First-principles data

With rVV10, we obtain for HgSiTe (space group P3m1) a volume of 28.1 Å³/atom. Calculations on SnPb4SeTe4 (space group C2/m) (uniaxial strain ∥ [001]: +1%) with HSE06 yield a volume of 33.1 Å³/atom. With WC, we obtain for Nb2Pd (space group I4/mcm) a volume of 17.2 Å³/atom. With LDA, we obtain for PdGeS4 (space group P2/m) (at 2 GPa) a volume of 17.6 Å³/atom. Calculations on ScGaAlN3 (space group Imm2) with SCAN+rVV10 yield a volume of 9.7 Å³/atom. With HSE12, we obtain for GePb8C (space group R3m) a volume of 34.5 Å³/atom. Calculations on Sr2PtAl2Ga (space group P-6m2) with LDA yield a volume of 24.1 Å³/atom. Calculations on In4NAs2Bi (space group P3m1) with HSE06 yield a volume of 27.0 Å³/atom. With r2SCAN-L, we obtain for ordered Sn0.5Ge0.4Si0.1 (space group R3m) a volume of 28.9 Å³/atom. Calculations on FrRb3Te2 (space group P-4m2) with r2SCAN+rVV10 yield a volume of 53.5 Å³/atom. With PBEsol, we obtain for CeSnO4 (space group P4/mmm) ((1,1) superlattice) a volume of 12.2 Å³/atom. With HSE06+D3(BJ), we obtain for H2SO4 (space group C2/c) (at 6 GPa) a volume of 8.8 Å³/atom. When H2SO4 (C2/c) at ambient pressure is measured, the volume is 11.15 Å³/atom (diffraction). Calculations on ordered MgSi0.5Ge0.5P0.5Sb1.5 (space group P1) with PBEsol+D3(BJ) yield a volume of 27.4 Å³/atom. Calculations on NaAcTe2 (space group R-3m) with TM yield a volume of 35.5 Å³/atom. With r²SCAN, we obtain for Ca3SnS4 (space group P4/mmm) (at 6 GPa) a volume of 21.7 Å³/atom. With HSE03, we obtain for ordered Ba0.25Sr0.25Ca0.5N2 (space group P2) a volume of 15.0 Å³/atom.